First-principles data

MACE-MPA-0+D3(BJ) (machine-learned potential) run on Sb2Se3 (Pnma) finished: formation enthalpy = -0.29 eV per atom; vs experiment: formation enthalpy = -127.9 kJ/mol (powder, 298.15 K, direct-synthesis block calorimetry)
DFT-PBE run on HfTiSi2 (P2_1/m), Zr_Hf, (100) biaxial strain ε∥ = +3% (ordered-cell indexing), 25% Zr finished: N(E) within ~0.4 eV of EF = 0.412 states/eV per atom